MgIn3Ga2O8 [Imm2]
functional: r2SCAN-L
volume: 12.4 Å³ per atom

VRh2Ga [Fm-3m]
functional: rSCAN
computed band gap: 0.00 eV

TiVMoSnS8 [P2/m]
functional: r2SCAN+rVV10
remark: doubtful: it includes the strain energy of another functional's geometry
formation energy: -0.92 eV per atom

In2GaAl2Sb5 [Imm2]
functional: r2SCAN
lowest optical phonon at the zone centre (negative if imaginary): 38.58 cm⁻¹
mean lattice thermal conductivity at 300 K: 14.69 W/(m K)
mean lattice thermal conductivity at 300 K with a single isotope of each element: 14.83 W/(m K)

YRhBC [P4/nmm]
functional: r2SCAN
formation energy: -0.67 eV per atom

TlHCl2 [R-3m]
functional: PBEsol
volume: 31.5 Å³ per atom

IrCuAl4 [C2/m]
functional: MACE-MPA-0 (machine-learned potential)
lowest optical phonon at the zone centre (negative if imaginary): 66.55 cm⁻¹

niobium(II) sulfide [P-6m2]
functional: PBEsol
volume: 15.2 Å³ per atom
observed: volume = 15.55 Å³/atom (diffraction)

CrMnCoSi [F-43m]
functional: WC
remark: doubtful
magnetic moment: 0.51 μB per atom

CsKAg2O4 [C2], -3% biaxial strain in the (001) plane, other dimensions held
functional: PBEsol
lowest optical phonon at the zone centre (negative if imaginary): 59.07 cm⁻¹
mean electronic relative permittivity: 4.039
long-wavelength refractive index (mean over directions): 2.010

RbCsI2O6 [Pm]
functional: DD-RSH-CAM
computed smallest direct gap: 5.052 eV

Mg3TaRh4 [R-3m]
functional: PET-MAD-S 1.6 (machine-learned potential)
elastic constant C44: 75.18 GPa
Poisson's ratio (Hill average): 0.261
longitudinal speed of sound in a polycrystal: 5.197 km/s
transverse speed of sound in a polycrystal: 2.954 km/s
elastic Debye temperature: 396.7 K

Al3P2As [Pmn21]
functional: GFN1-xTB (tight binding)
elastic Debye temperature: 420.6 K

RbH2I [Pmmn]
functional: rVV10
formation energy: -0.88 eV per atom

Ba2TiSnO6 [Fm-3m]
functional: PBEsol
remark: without LO-TO splitting
highest zone-center phonon: 752 cm⁻¹

BaZn2GaSn [I4mm]
functional: r2SCAN+SOC
density of states within about 0.2 eV of the Fermi level: 0.321 states/eV per atom

Z-phase NbCrN, uniaxially strained by -2% along [001]
functional: HSE06
computed band gap: 0.00 eV

Sr2Cu2PAs [P-6m2]
functional: HSE06
formation energy: -0.94 eV per atom

AsSb3Se3Te3 [Pm]
functional: r2SCAN+rVV10
remark: without LO-TO splitting
highest zone-center phonon: 207 cm⁻¹

lithia [Fm-3m], uniaxially strained by +0.8% along [110]
functional: MS-PBEl
computed smallest direct gap: 5.817 eV

HfTiNbAu [P4mm]
functional: HSE06
formation energy: -0.23 eV per atom

HgIn2TeSe3 [Cm]
functional: HSE06
computed band gap: 1.21 eV

AgCuPS4 [I-4], -3% biaxial strain in the (001) plane
functional: r2SCAN
strain normal to the (001) plane: 4.713 %

CsRbLi2S2 [P4mm]
functional: PBEsol
lowest optical phonon at the zone centre (negative if imaginary): 66.34 cm⁻¹